Calculated properties

| Compound | Space group | Case | experiment | Functional | Remark | Result |
|---|---|---|---|---|---|---|
| Hf2N | P-3m1 | (01-12) surface | - | r²SCAN | - | E_surf 2.22 J/m2 |
| crystal of WS2 with niobium doping of 10^20.7 per cm³, thermally annealed at 425 °C following 925 °C growth at anion share 0.8 under hydrogen at 10^−3.5 bar | - | - | - | HSE06 defect energies in mass action | hydrogen from H2 or its compound with the anion, whichever gives it the lower chemical potential | log₁₀(p/cm⁻³) 20.70; supersaturation Δμ 0.122 eV |
| cesium lithium yttrium oxide (CsLiY2O4) | P63mc | - | - | r²SCAN | - | computed energy gap 3.49 eV |
| H–Si(O)(O)–O–Si–CH3 surface dimer (ε = −2%) | - | - | - | Quantum ESPRESSO (PBE, equivalent core) | - | O 1s chemical shift 0.08 eV; Si 2p binding energy shift of the right atom 1.47 eV |
| rubidium sodium palladium phosphide (RbNaPd4P4) | Amm2 | (100) surface | - | r²SCAN | - | E_surf 0.34 J/m2 |
| Ca(NH2)2 | I-42d | - | Ca(NH2)2 (I41/amd): density 1.73 g/cm³ | r²SCAN | - | density 1.31 g/cm3; energy above the convex hull of competing phases 74 meV/atom; crystal binding energy relative to isolated atoms 3.61 eV per atom |
| thorium selenide (ThSe2) | Fm-3m | - | ThSe2 (Pnma): volume 25.41 Å³/atom (diffraction) | r2SCAN+rVV10 | - | cell volume per atom 28.1 A^3/atom |
| sodium rhodium zinc antimonide (NaRh2ZnSb) | I4/mmm | - | - | r2SCAN+rVV10 | - | E_f -0.44 eV per atom |